First-principles data

Within PBE, MoP [P-6m2] (+3.6% uniaxial strain along [11-20]) is found to have a volume per atom of 14.8 Å3/atom. In experiments on unstrained MoP (P-6m2), the volume is 14.35 Å³/atom (diffraction).
BaTiO3 [Amm2] was studied in PBEsol, where its mass per unit volume equals 6.106 g/cm3, its mean NN distance equals 2.071 Å, its unit-cell edge length a equals 3.954 Å, its b equals 5.655 Å, its c equals 5.672 Å and its shortest Ti nearest-neighbor distance equals 1.873 Å. Experimentally, it has a = 3.983, b = 5.675, c = 5.692 Å (neutron diffraction, on the paper's own axes). Experimentally, BaTiO3 (phase not stated) has a density of 6.02 g/cm³ (with 0.45 wt% Fe2O3).